{"compound": "Al2Fe2Ir2MnTi", "space_group": "No. 42", "method": "PET-OMat-S (machine-learned potential)", "bulk modulus [GPa]": 198}
{"compound": "CoGe3Ni4Y2", "space_group": "No. 115", "method": "mBEEF", "remark": "doubtful", "magnetization M [μB per atom]": 0.3}
{"compound": "BeMg3S2Se2", "space_group": "No. 160", "method": "PET-OMAD-S (machine-learned potential)", "remark": "without LO-TO splitting", "maximum zone-center phonon frequency (no LO-TO splitting) [1/cm]": 535}
{"compound": "GeSi2", "space_group": "No. 164", "method": "rSCAN", "calculated bandgap [eV]": 0.3}
{"compound": "BiHfO6Sr2", "space_group": "No. 146", "method": "SevenNet-l3i5 (machine-learned potential)", "remark": "without LO-TO splitting", "maximum zone-center phonon frequency (no LO-TO splitting) [1/cm]": 703}
{"compound": "AsCa2I", "space_group": "No. 156", "method": "PET-MAD-S 1.6 (machine-learned potential)", "V/N [Å3/atom]": 34, "lab value": "AsCa2I (R-3m): volume = 31.10 Å³/atom (diffraction)"}
{"compound": "CuGd2O4", "space_group": "No. 139", "system": "uniaxial strain ε = -2.4% along [100]", "method": "r²SCAN", "magnetization M [μB per atom]": 2.0}
{"compound": "CaO6Pb2Ru", "space_group": "No. 148", "method": "r2SCAN+rVV10", "magnetization M [μB per atom]": 0.2}
{"compound": "Ir2Cu3Al3", "space_group": "P3m1", "system": "+1% biaxial strain in the (0001) plane", "method": "LDA", "DOS near EF (about ±0.2 eV) [states/eV per atom]": 0.309}
{"compound": "Hg6PbTe7", "space_group": "No. 160", "method": "r²SCAN", "V/N [Å3/atom]": 37}
{"compound": "CoTaV", "space_group": "No. 125", "method": "PBEsol", "V/N [Å3/atom]": 14}
{"compound": "GeOs4P3Sr2", "space_group": "No. 38", "system": "at a pressure of 3 GPa", "method": "CHGNet 0.3.0 (machine-learned potential)", "V/N [Å3/atom]": 18}
{"compound": "BiGa2Sr2", "space_group": "No. 65", "system": "ε_biax = +3% in the (001) plane, all other strains zero", "method": "r2SCAN+SOC", "DOS near EF (about ±0.2 eV) [states/eV per atom]": 0.525, "elastic strain energy [meV/atom]": 14.16, "average in-plane normal stress (+ tensile, − compressive) [GPa]": 2.478}
{"compound": "IrSi", "space_group": "No. 14", "system": "ε_biax = +2.4% in the (001) plane, all other strains zero", "method": "BEEF-vdW", "DOS near EF (about ±0.2 eV) [states/eV per atom]": 0.112, "elastic strain energy [meV/atom]": 24.38, "average in-plane normal stress (+ tensile, − compressive) [GPa]": 10.91}
{"compound": "GeHfO4", "space_group": "No. 12", "method": "SevenNet-0+D3(BJ) (machine-learned potential)", "V/N [Å3/atom]": 13, "lab value": "GeHfO4 (I41/a): volume = 10.34 Å³/atom (diffraction)"}
{"compound": "Nb2MoIr", "space_group": "Fm-3m", "method": "r²SCAN", "DOS near EF (about ±0.2 eV) [states/eV per atom]": 0.786, "avg. Fermi velocity vF [10⁵ m/s]": 4.169, "Hill shear modulus [GPa]": 100.6, "Young's modulus E in the Hill approximation [GPa]": 266.2, "second-order elastic constant C11 [GPa]": 390.5, "second-order elastic constant C12 [GPa]": 180.3}
{"compound": "Ga2Ni2Pb", "space_group": "No. 194", "method": "MACE-MPA-0 (machine-learned potential)", "Hill shear modulus [GPa]": 26.67, "Young's modulus E in the Hill approximation [GPa]": 71.78, "second-order elastic constant C11 [GPa]": 97.42, "second-order elastic constant C12 [GPa]": 65.36, "second-order elastic constant C13 [GPa]": 64.12, "second-order elastic constant C33 [GPa]": 119.8}
{"compound": "Ag2GeMgS4", "space_group": "No. 121", "method": "PBEsol", "remark": "without LO-TO splitting", "maximum zone-center phonon frequency (no LO-TO splitting) [1/cm]": 401}
{"compound": "AgCu4In3", "space_group": "P3m1", "method": "r²SCAN", "ΔEf [eV atom⁻¹]": 0.2}
{"compound": "CuBSSe", "space_group": "Cc", "method": "PBEsol", "bulk modulus [GPa]": 114}
{"compound": "CaO8P2Zr", "space_group": "No. 12", "method": "SevenNet-0 (machine-learned potential)", "bulk modulus [GPa]": 58}
{"compound": "C28H20N2O4", "space_group": "No. 15", "system": "at a pressure of 1.5 GPa", "method": "LDA", "calculated min. direct gap [eV]": 1.177}
{"compound": "AgCdPS4", "space_group": "I-4", "system": "on the lattice of NaCdPS4", "method": "TASK", "remark": "doubtful", "reciprocal of the direction-averaged inverse hole effective mass [m_0]": 1.187}
{"compound": "Ba2O4Ta", "space_group": "No. 139", "system": "uniaxial strain ε = -0.8% along [001]", "method": "HSE06", "calculated bandgap [eV]": 0.0}